DFT results

| formula | symmetry | system | method | mean atomic volume [Å³ per atom] | lab value |
|---|---|---|---|---|---|
| Ba6In5N | R-3c | -1.2% biaxial strain in the (11-20) plane | DFT (PBE) | 36.4 | unstrained Ba6In5N (R-3c): volume 35.98 Å³/atom (293 K, diffraction) |
| β-TaRu | - | - | r2SCAN meta-GGA | 15.8 | volume 16.19 Å³/atom (diffraction) |
| Sn3Ge2Si | P3m1 | - | PET-OMat-S (machine-learned potential) | 29.5 | - |
| double perovskite Ba2YBiO6 | Fm-3m | - | DFT (PBEsol) | 15.7 | volume 15.73 Å³/atom (diffraction) |